{"compound": "Sc₅GeTe₄", "space_group": "#87", "method": "r2SCAN+rVV10", "incompressibility [GPa]": 69}
{"compound": "MgGeP₂", "space_group": "#122", "method": "r2SCAN meta-GGA", "incompressibility [GPa]": 72}
{"compound": "CdMg₄Te₅", "space_group": "#156", "method": "HSE06 hybrid DFT", "theoretical smallest valence-to-conduction band separation at the same k-point [eV]": 2.49}
{"compound": "Zr₂₃MnN₁₂", "space_group": "#25", "method": "r2SCAN meta-GGA", "density ρ [g cm⁻³]": 6.70, "energy above the lowest-energy combination of other phases [meV atom⁻¹]": 53, "atomisation energy per atom [eV/atom]": 6.65, "total DOS at the Fermi energy [per eV per atom]": 0.42}
{"compound": "AuSc7B24O48", "space_group": "C2", "method": "r2SCAN meta-GGA", "incompressibility [GPa]": 69}
{"compound": "α-MnAs", "space_group": "P63/mmc", "lab value": "formation enthalpy -57 kJ/mol, or -0.295 eV/atom (hexagonal, 298 K)", "method": "r2SCAN meta-GGA", "formation energy [eV/atom]": -0.4}
{"compound": "CH₃ON₅", "space_group": "#9", "method": "HSE06 hybrid DFT", "theoretical energy band gap [eV]": 4.5}
{"compound": "MnFe₂Ge", "space_group": "#225", "method": "r2SCAN meta-GGA", "incompressibility [GPa]": 134}
{"compound": "cuspidine-type Ga₂La₄O₉", "system": "site: La4", "method": "PBEsol, at the ground state's structure", "estimated depth of the Ce³⁺ 5d level below the conduction band edge [eV]": -0.05}
{"compound": "Be₂Mo₂Ta", "space_group": "#127", "method": "r2SCAN meta-GGA", "incompressibility [GPa]": 224}
{"compound": "TaAgN₂ (1 1 1)", "space_group": "#122", "method": "r2SCAN meta-GGA", "surface energy [J/m^2]": 1.7}
{"compound": "Nb3GaC2", "space_group": "P63/mmc", "system": "(10-10) surface", "method": "RPBE", "hydrogen adsorption energy calculated with the RPBE functional [eV]": -0.28, "ΔE_OH* (RPBE) [eV]": -1.007, "ΔE(*H) − ΔE(*OH) (GGA-RPBE) [eV]": 0.73}
{"compound": "TaMg₂N₃", "space_group": "#36", "method": "TASK", "excess of the minimum direct energy gap over E_g (DFT, TASK functional) [eV]": 0.15}
{"compound": "La₃SiO₂N₃ (1 0 1)", "space_group": "#42", "method": "r2SCAN meta-GGA", "remark": "may be polar", "surface energy [J/m^2]": 1.5}
{"compound": "Nb8Rh23Ag", "space_group": "P4/mmm", "method": "r2SCAN meta-GGA", "total magnetic moment per atom [μB per atom]": 0.0}
{"compound": "L12 Pd3Sn", "space_group": "Pm-3m", "method": "r2SCAN meta-GGA", "rigidity modulus [GPa]": 62, "Young's modulus (Y) [GPa]": 165}
{"compound": "GdMoB4", "space_group": "Pbam", "system": "(010) surface", "method": "r2SCAN meta-GGA", "workfunction [eV]": 4.0}
{"compound": "SnBaO₃ (1 0 -1)", "space_group": "#15", "method": "band alignment (HSE06, as a correction to r2SCAN)", "remark": "about 1.1 eV more on a face of like energy", "HSE06 conduction band offset relative to GaN [eV]": -0.46}
{"compound": "Th₅AsS₄ (0 1 0)", "space_group": "#71", "method": "DFT (PBEsol)", "workfunction [eV]": 2.5}
{"compound": "Zr₄NaTe₂Se₆", "space_group": "#12", "method": "r2SCAN meta-GGA", "rigidity modulus [GPa]": 15, "Young's modulus (Y) [GPa]": 38}
{"compound": "Ga₂ZnGeN₄", "space_group": "#121", "lab value": "Ga2ZnGeN4 (alloy, P63mc): band gap 3.02 eV", "method": "G0W0 with spin-orbit coupling", "theoretical energy band gap [eV]": 3.2}
{"compound": "InCuTeS", "space_group": "#24", "method": "the study of doping limits (r2SCAN+rVV10, against HSE06's band edges)", "depth of the n-type pinning level below the bottom of the conduction band [eV]": 0.02, "VBM-referenced Fermi energy at the hole-doping limit [eV]": -0.29}
{"compound": "AlInO₂", "space_group": "#166", "method": "RPA on RPBE's orbitals, for r2SCAN+rVV10's lowest face", "RPA surface energy [J/m^2]": 0.71}
{"compound": "ZrCoGa5", "space_group": "P4/mmm", "method": "DFT (PBEsol)", "total magnetic moment per atom [μB per atom]": 0.0}
{"compound": "C15 Ru₂La", "system": "compare: mixture", "method": "LDA against the same mixture relaxed again", "LDA energy relative to the mixture of competing phases [meV atom⁻¹]": 13}
{"compound": "ThGdTe₆", "space_group": "#38", "method": "r2SCAN meta-GGA", "incompressibility [GPa]": 34}
{"compound": "W₂NaRb₃O₈", "space_group": "#164", "method": "HSE06 hybrid DFT", "theoretical energy band gap [eV]": 6.5}
{"compound": "Sn₄TeSe₃", "space_group": "#6", "method": "HSE06 hybrid DFT", "theoretical energy band gap [eV]": 0.9}
{"compound": "G-phase Al₁₆Co₇Hf₆", "method": "r2SCAN meta-GGA", "total magnetic moment per atom [μB per atom]": 0.2}
{"compound": "chalcopyrite SnCdP₂ (1 0 1)", "method": "r2SCAN+rVV10", "surface energy [J/m^2]": 0.9}
{"compound": "La16CuSi11", "space_group": "P-4", "method": "r2SCAN meta-GGA", "formation energy [eV/atom]": -0.7}
{"compound": "Zn₂K₂O₃", "space_group": "#14", "method": "r2SCAN meta-GGA", "ε_STH − ε_VBM [eV]": 0.80, "STH binding energy [eV]": 0.17}